formula	space group	case	experiment	method	remark	result
HfMoGe	Pnma	(001) surface, 12.4 Å film	-	MACE-MPA-0 (machine-learned potential)	-	surface energy σ 2.19 J m⁻²
BaCrS3	P6_3/mmc, #194	(10-10)-oriented surface, 17.1 Å film	-	HSE06 hybrid DFT	-	net magnetization 0.40 μB/atom
Y3Al3In2N8	P2/m	-	-	r2SCAN meta-GGA	-	frequency of the highest optical mode at Γ in the computed cell 727.6 cm^-1
CsAgC2	P4_2/mmc, #131	Si at the C position, 1 in 16	-	GGA-PBEsol	-	substitution energy E_sub 1.60 eV
IrGe4	P3_121, #152	Ag at the Ir position, 1 in 6	-	r2SCAN meta-GGA	-	density of states within about 0.4 eV of the Fermi energy 0.216 states/eV per atom
LuAg4	I4/m, #87	-	volume 18.50 Å³/atom (diffraction)	GGA-PBEsol	-	average volume per atom 18.0 Å3/atom
GaAl2PSb2	Imm2	-	-	GGA-PBEsol	-	average volume per atom 25.8 Å3/atom
Hf3ZrNb2N6	P-6m2, #187	neutral Hf vacancy (site 1 of 2), 48-atom cell, from the pure elements	-	GGA-PBEsol	-	E_f 2.77 eV
CoNiSi	Pnma, #62	(110)-oriented surface, 5.9 Å film	-	r2SCAN meta-GGA	-	computed energy gap 0.00 eV
V7Ru	I4/mmm, #139	-	-	PET-OMat-S (machine-learned potential)	without LO-TO splitting	highest optical phonon frequency at Γ 296 cm^-1
TiMo6Al	C2/m, #12	neutral O in an interstitial position, 24-atom cell	-	GGA-PBEsol	-	density of states within about 0.4 eV of the Fermi energy 0.637 states/eV per atom
YCo4Sn2Ge4	I-42m, #121	(001)-oriented surface, 12.5 Å film	-	r2SCAN meta-GGA	-	density of states within about 0.2 eV of the Fermi energy 0.604 states/eV per atom
InSn3Bi	P2_1/m, #11	(001)-oriented surface, 8.7 Å film	-	HSE06 hybrid DFT	doubtful: it includes the strain energy of another functional's geometry	surface energy σ 0.32 J m⁻²
Mo2Ru5	R-3m, #166	(10-11)-oriented surface, 9.3 Å film	-	r2SCAN meta-GGA	-	surface energy σ 2.76 J m⁻²
Sc3CuZn3Si2	P31m, #157	neutral Zn-on-Si antisite, 27-atom cell, from the pure elements	-	BEEF-vdW	doubtful: it includes the strain energy of another functional's geometry	E_f 1.04 eV
SiN2	Pa-3, #205	(001)-oriented surface, 11.1 Å film	-	WC	-	surface energy σ 2.48 J m⁻²